Simulation summary

compound; space group; system; method; remark; result; observed
Fe2Co3Ag3; P4mm; -; EAM (force field); -; bulk modulus K 138 GPa; -
W2Mg3; Fmmm; -; PBE; -; "ρ 8.221 g/cm³; average nearest-neighbor distance 2.766 Å; unit cell dimension a 3.462 Å; b-axis lattice constant 4.314 Å; unit-cell parameter c 23.84 Å; Mg-site bond length averaged over the 14 nearest neighbours 3.068 Å"; -
Al6PAs3Sb2; P3m1; under 6 GPa pressure; PBE; -; "unit cell dimension a 4.015 Å; unit-cell parameter c 19.92 Å; ρ 3.947 g/cm³; average nearest-neighbor distance 2.433 Å; minimum first-shell coordination distance d_min of Al 2.337 Å; distance from Al to its farthest first-shell neighbor 2.614 Å"; -
Ni3SnBi; P-6m2; -; r²SCAN+rVV10; -; density of electronic states g(E) within roughly 0.2 eV on either side of the Fermi level 0.581 states/eV per atom; -
Cu2CN2; I4/mmm; (100) biaxial strain, ε = -0.75%; r²SCAN; -; theoretical bandgap energy 0.39 eV; -
In3Al3N2As4; P3m1; -; MACE-MPA-0 (machine-learned potential); -; lowest zone-centre optic mode frequency (negative when imaginary) 30.51 cm⁻¹; -
Au4WO4; I4/mmm; -; LDA; -; formation energy per atom -0.55 eV per atom; -
MnCl2; P4_2/nmc; -; PBE+D3(BJ); not the ground state; bulk modulus K 18 GPa; MnCl2 (R-3m): bulk modulus = 17.8 GPa
Sn2ZrHfO6; P4/mmm; -; LDA; -; theoretical bandgap energy 1.73 eV; -
AgCuAl2; R3m; (11-20) biaxial strain, ε = -1%; PBE; -; atomic volume 15.4 Å^3/atom; -
IrPtCoAl3; P4mm; -0.8% [100] uniaxial strain; PBEsol; -; "unit-cell parameter c 9.575 Å; ρ 11.22 g/cm³; average nearest-neighbor distance 2.537 Å; minimum first-shell coordination distance d_min of Ir 2.581 Å; distance from Ir to its farthest first-shell neighbor 3.045 Å; avg. transverse strain ε_T 0.289 %"; -
CoCu; Pm-3m; at the lattice parameters of CoPd; PBE; -; magnetic moment 0.87 μB/atom; -
TaVSi2; R-3m; -; MACE-MPA-0 (machine-learned potential); -; atomic volume 15.1 Å^3/atom; -
AgLiClBr; P3m1; (10-10) biaxial strain, ε = +1%; PBE; -; lowest zone-centre optic mode frequency (negative when imaginary) 39.25 cm⁻¹; -
InBSb2; P3m1; -; PBEsol; -; "ρ 6.375 g/cm³; average nearest-neighbor distance 2.498 Å; unit cell dimension a 3.564 Å; unit-cell parameter c 26.22 Å; B-site bond length averaged over the 4 nearest neighbours 2.225 Å"; -
SrPbTi2O6; I-42m; at the lattice parameters of SrCaTi2O6; PBE+U; -; theoretical lowest direct band-gap energy E_dir 2.376 eV; -
ZrTaSi2; Pmm2; -; PBE; -; density of electronic states g(E) within roughly 0.2 eV on either side of the Fermi level 0.535 states/eV per atom; -
HfCo6Ge6; P6/mmm; -1% [11-20] uniaxial strain; PBE; -; density of electronic states g(E) within roughly 0.4 eV on either side of the Fermi level 0.673 states/eV per atom; -
cubic CdO2; -; -; MACE-MPA-0+D3(BJ) (machine-learned potential); -; formation energy per atom -0.76 eV per atom; -
ZrSnS2Se2; P3m1; -; PBE; -; hole eff. mass (directional harmonic avg.) 0.322 m0; -
ordered Ga0.5Al0.5P; R3m; (0001) biaxial strain, ε = -4.5%; PBE; -; "unit cell dimension a 3.709 Å; unit-cell parameter c 19.82 Å; ρ 3.347 g/cm³; average nearest-neighbor distance 2.274 Å; minimum first-shell coordination distance d_min of P 2.211 Å; distance from P to its farthest first-shell neighbor 2.337 Å"; -
AlN; -; (0001) biaxial strain, ε = +0.75%; LDA; -; atomic volume 10.3 Å^3/atom; unstrained AlN (P63mc): volume = 10.43 Å³/atom (diffraction)
RuRhAl2; P4/mmm; -; PBE; -; "density of electronic states g(E) within roughly 0.2 eV on either side of the Fermi level 0.413 states/eV per atom; average v_F 5.627 10⁵ m/s"; -
Fe2NiPtB4; Pm; -; SevenNet-l3i5 (machine-learned potential); -; atomic volume 9.0 Å^3/atom; -
CaZnO2; P-4m2; -0.75% biaxial strain in the (001) plane; rigid-ion Morse (force field); doubtful: it relaxed to a cell whose proportions differ from the given one's by over 8%; atomic volume 12.6 Å^3/atom; -
Li2HOI; Pnma; -; r²SCAN; -; lowest zone-centre optic mode frequency (negative when imaginary) 30.10 cm⁻¹; -
ordered In0.5Ga0.5Se; I222; -1% [010] uniaxial strain; PBEsol; -; "strain energy E_s 0.388 meV/atom; uniaxial stress σ (positive in tension) -0.442 GPa"; -
NaLiBi2Se4; P4mm; -; PBEsol+D3; -; theoretical bandgap energy 0.17 eV; -
ordered Sc0.5Al0.5N; P3m1; -; GW (G0W0 from LDA); -; theoretical bandgap energy 4.11 eV; -
Fe2P-type BaCl2; -; -2% [0001] uniaxial strain; PBEsol; -; avg. transverse strain ε_T 0.585 %; -
Ir2PtNi; Pmmm; -; PET-OMat-S (machine-learned potential); -; atomic volume 13.9 Å^3/atom; -
ZrVC2; P4/mmm; (001) biaxial strain, ε = -1.5%; PBEsol; -; atomic volume 10.6 Å^3/atom; -